Calculations on a neutral gallium vacancy (VGa) (site 3 of 4) in Ga4Al3As7 [R3m] (56-atom cell, from the pure elements) with SevenNet-l3i5 (machine-learned potential) yield a formation energy of 2.06 eV.
With GGA-PBEsol, we obtain for a neutral native antimony interstitial (Sb_i) in palladium diantimonide [Pa-3] (24-atom cell) a largest shift of a host atom of 1.237 Å.
Calculations on Al5PAs3Sb (11-20) [R3m] (8.1 Å film) with GGA-PBE (remark: doubtful: it includes the strain energy of another functional's geometry) yield a surface energy of 0.62 J/m².
With DFT-LDA, we obtain for Al5P3As2 (11-20) [R3m] (5.9 Å film) an ionization potential of 5.50 eV.
Calculations on tantalum substituting for tungsten (TaW) (site 1 of 2) in W3MoS8 [P-6m2] (11.1% Ta) with PBE+D3(BJ) yield a lattice constant a of 3.167 Å, a lattice constant c of 24.03 Å, a mean distance from the doped site to its 6 nearest neighbours of 2.438 Å and a change in volume per atom of 0.172 %.
With PET-OMat-S (machine-learned potential), we obtain for a neutral sulfur-on-selenium antisite defect (SSe) (site 2 of 3) in ZrPtSSe3 [P3m1] (24-atom cell, from the pure elements) (remark: doubtful: it includes the strain energy of another functional's geometry) a formation energy of -0.36 eV.
With HSE06@PBE, we obtain for the (110) surface of zinc-blende InP [F-43m] (6.3 Å film) a calculated smallest direct gap of 1.742 eV. In experiments on bulk InP (sphalerite, F-43m), the band gap is 1.35 eV (at Γ).
Calculations on an isolated sheet of indium(II) telluride [R3m] (2 layers) with DFT-LDA yield a calculated smallest direct gap of 0.891 eV. In experiments on InTe (P63/mmc), the band gap is 2.1 eV (film, 1 layer, scanning tunnelling spectroscopy).
Calculations on a neutral sulfur vacancy (VS) (3-fold site) in Sr2SnS4 [Ama2] (28-atom cell) with r2SCAN meta-GGA yield a calculated widest gap near the Fermi level of 2.494 eV and a calculated gap between filled and empty levels of 2.494 eV.
Calculations on LaYTa2O8 [P2] with MACE-MPA-0 (machine-learned potential) yield a volume of 13.4 Å³ per atom.
With vdW-DF-C09, we obtain for a neutral zirconium vacancy (VZr) in HfZr2CN2 [P-3m1] (24-atom cell) a density of states within about 0.4 eV of the Fermi level of 0.162 states/eV per atom.
With PET-OMat-S (machine-learned potential), we obtain for beta-trigermanium tetranitride (0001) (7.7 Å film) a surface energy of 1.95 J/m².